First-principles data

A sheet of InTe was studied in HSE06@PBE, where its theoretical E_gap equals 1.8 eV.

Within DFT (LDA), In₄S₃Se₃ (R32, #155) (-1.2% biaxial strain in the (10-10) plane) is found to have a theoretical E_gap of 0.0 eV.

zinc-blende SiGe (F-43m) was studied in PBE0@PBE, where its theoretical E_gap equals 1.7 eV. Measurements on Si0.5Ge0.5 (alloy, amorphous) find an optical gap of 1.43 eV (film, hydrogenated a-Si,Ge:H, about 50 at.% Ge, magnetron sputtered, Tauc plot).

Within DFT-PBE, HfCoNiSi₂ (I4̄m2, #119) (+3.6% shear strain between [001] and [110]) is found to have a theoretical E_gap of 0.0 eV.

Cu2InScO4 (P-3m1) was studied in HSEsol, where its theoretical E_gap equals 1.9 eV.

Within DFT-PBE, CdZnO₂ (P3m1, #156) (-1.5% uniaxial strain along [0001]) is found to have a theoretical E_gap of 0.0 eV.

Within rSCAN, FePtMn₂ (F4̄3m, #216) is found to have a theoretical E_gap of 0.0 eV.

Within DFT-PBEsol, Sr₂FeI₆ (Fm3̄m, #225) (at 4 GPa) is found to have a theoretical E_gap of 0.4 eV.

Within DFT-PBEsol, HfTeF2 (P4/mmm) (-1% biaxial strain in the (001) plane) is found to have a theoretical E_gap of 0.0 eV.

Pb2TiNbO6 (Amm2) was studied in DFT-PBEsol, where its theoretical E_gap equals 0.0 eV.

Ru₃Ga (P6₃/mmc, #194) was studied in DFT-PBEsol, where its theoretical E_gap equals 0.0 eV.

In₃AlO₆ (R3, #146) (+1% biaxial strain in the (10-10) plane) was studied in DFT (LDA), where its theoretical E_gap equals 1.8 eV.

Within HSE06@PBE, MgCd₂Zn₃Se₆ (P31m, #157) is found to have a theoretical E_gap of 2.2 eV.

KLaZr₂Se₆ (P4/mmm, #123) (at 4.5 GPa) was studied in DFT-HSE06 (remark: doubtful: the step to a band edge, which was taken from another method's bands, may not hold here), where its theoretical E_gap equals 0.3 eV.

Within optB86b-vdW, 1T-HfSe2 (P-3m1) is found to have a theoretical E_gap of 0.3 eV. In experiments on it, the band gap is 1.13 eV (CdI2 type, indirect, optical absorption).

SrMgHfZrO6 (Pmm2) (at 2 GPa) was studied in vdW-DF-cx, where its theoretical E_gap equals 2.9 eV.

Within WC, Pt₂Ni₂SiGe₃ (Pm, #6) is found to have a theoretical E_gap of 0.0 eV.

Within DFT-PBE, PbV₂SnO₆ (Fm3̄m, #225) is found to have a theoretical E_gap of 0.0 eV.

Within DFT-HSE06, NaCl-type neodymium monosulfide is found to have a theoretical E_gap of 0.0 eV. As measured, it has a band gap of 0 eV (NaCl type, a metal, no gap).

Within DFT-PBE, RbMnBr3 (P63/mmc) (spins alternating (0001) planes) is found to have a theoretical E_gap of 2.1 eV.

rutile TiO2 (P42/mnm) (-1.5% biaxial strain in the (110) plane) was studied in DFT-HSE06, where its theoretical E_gap equals 3.5 eV. When unstrained TiO2 (rutile, P42/mnm) is measured, the band gap is 3.02 eV (direct).

BeCd₂HgTe₄ (Pm, #6) (-0.75% biaxial strain in the (010) plane) was studied in AM05, where its theoretical E_gap equals 0.7 eV.

Within DFT-PBE, LiAgGeO3 (Pmm2) (-1% uniaxial strain along [001]) is found to have a theoretical E_gap of 0.6 eV.

Ga₂PAs (P3m1, #156) (-3% biaxial strain in the (10-10) plane, other dimensions held) was studied in HSE06@PBE, where its theoretical E_gap equals 1.5 eV. When unstrained Ga2PAs (alloy, F-43m) is measured, the band gap is 2.0 eV (300 K).

TaNbCo6 (P4/mmm) (+2.4% uniaxial strain along [001], other dimensions held) was studied in PW91, where its theoretical E_gap equals 0.0 eV.

Within GW (G0W0 from PBE), Sc2Ge2Te5 (P-3m1) (at 6 GPa) is found to have a theoretical E_gap of 0.6 eV.

Ta6BSi2 (P-62m) was studied in PW91, where its theoretical E_gap equals 0.0 eV.

Al2Ga3N3P2 (R3m) was studied in DFT (LDA), where its theoretical E_gap equals 0.0 eV.

Ba₂HfPbO₆ (P4/mmm, #123) (+1.5% biaxial strain in the (001) plane) was studied in HSE06@PBE (remark: doubtful: the step to a band edge, which was taken from another method's bands, may not hold here), where its theoretical E_gap equals 1.8 eV.

Within GW (G0W0 from PBE), rubidium fluoride (P6₃/mmc, #194) is found to have a theoretical E_gap of 8.1 eV. Measurements on RbF (rock salt, Fm-3m) find a band gap of 10.3 eV (mostly low-temperature values).

Within DFT-PBEsol, NbCo (Pm3̄m, #221) (+1% uniaxial strain along [111]) is found to have a theoretical E_gap of 0.0 eV.

Pb₃ZrTi₂O₉ (Pmm2, #25) (+1.5% uniaxial strain along [100]) was studied in r2SCAN+rVV10, where its theoretical E_gap equals 2.4 eV.